First-principles data

compound; symmetry; case; theory; theoretical band gap E_g [eV]; observed
orthorhombic GeS; Pnma; -; GW (G0W0@PBEsol); 1.39; band gap = 1.59 eV (single crystal, room-temperature absorption)
La2Ti2O7; Cmc21; -; HSEsol; 4.49; La2Ti2O7 (P21): optical gap = 4.0 eV
NiHg4; Im-3m; -; AM05; 0.00; -
ZnIn2S4; C2; -; r²SCAN; 2.10; ZnIn2S4 (layered): band gap = 2.96 eV (77 K, E perpendicular to c, reflectivity)
MnFeB2; P21/m; +1% biaxial strain in the (001) plane; PBEsol; 0.00; -
2H-tungsten diselenide; -; -1.6% biaxial strain in the (0001) plane; PBE+D3(BJ); 0.89; unstrained WSe2 (2H, P63/mmc): band gap = 1.2 eV
Sc2CdSnO6; P-6m2; -; PBEsol0; 0.59; -
trigonal Sn₃Ge₃Si₂; P3m1, No. 156; -; PBE; 0.00; -
rhombohedral Li₂GeTeO₆; R3, No. 146; +1% biaxial strain in the (0001) plane; PBEsol; 1.57; unstrained Li2GeTeO6 (R3): band gap = 4.65 eV (powder, diffuse reflectance)
Sn₂SO; -; 2D form, -1% biaxial strain in its plane; PBE; 1.43; -
tetragonal NaTaO3; P4/mbm; -; HSE06@PBE; 4.07; NaTaO3 (orthorhombic perovskite, Pnma): band gap = 4.0 eV
ZnS; P63mc; on the lattice of ZnSe; HSE06@PBE; 2.44; unstrained ZnS (zincblende, F-43m): band gap = 3.66 eV (300 K)
Sr3Ge2As4; P21/c; -1% biaxial strain in the (001) plane; PBEsol; 0.70; -
hexagonal WMoS₄; P6̄m2, No. 187; at 0.5 GPa; HSE06; 1.27; WMoS4 (alloy, P63/mmc) at ambient pressure: band gap = 1.4 eV (photoluminescence at ambient conditions)
orthorhombic PtPdGe₂; Pmn2₁, No. 31; -1% uniaxial strain along [100]; AM05; 0.00; -
trigonal Mg₃SSe₂; P3m1, No. 156; -1% uniaxial strain along [11-20]; PBE0@PBE; 4.17; -
tetragonal ScCd₄; I4/m, No. 87; -3% uniaxial strain along [001]; PBE; 0.00; -
Mo3VS8; Imm2; +0.5% uniaxial strain along [001]; LDA; 0.00; -
rhombohedral Sn₃HfO₈; R3̄, No. 148; -; PW91; 1.73; -
Y3In4N7; C2/m; -; PBE; 1.17; -
tetragonal In₃O₄Br; P4/mmm, No. 123; at 4 GPa; PBEsol; 0.00; -
half-Heusler TiCoAs; -; +3% shear strain between [001] and [110]; GW (G0W0@PBE); 1.62; -
Rb6ClBr5; C2/m; -0.5% biaxial strain in the (100) plane; HSE06@PBE; 5.28; -
SnZnO2; P4mm; at 4.5 GPa; optB88-vdW+U; 0.78; -
tetragonal GeP₂Te₄; I4̄m2, No. 119; at 4 GPa; PBE; 0.00; -
trigonal Cd₂PCl; P3m1, No. 156; -; PBE+D3; 0.00; -
orthorhombic Mn₂GaAl; Pmmm, No. 47; spins alternating (010) planes; LDA; 0.00; -
YSc2InN4; I4/mmm; +6.75% shear strain between [110] and [001]; AM05; 0.40; -
tetragonal K₂Zn₆O₇; P4₂/mnm, No. 136; +0.75% biaxial strain in the (100) plane; HSE06; 2.50; -
Pb3Hg2Te5; C2/m; +2.4% biaxial strain in the (100) plane, other dimensions held; PBE; 0.00; -
orthorhombic KLiAgI₃; Pmm2, No. 25; -; HSE06@PBE; 3.64; -
orthorhombic RbKTa₂O₆; Amm2, No. 38; -; r²SCAN; 2.54; -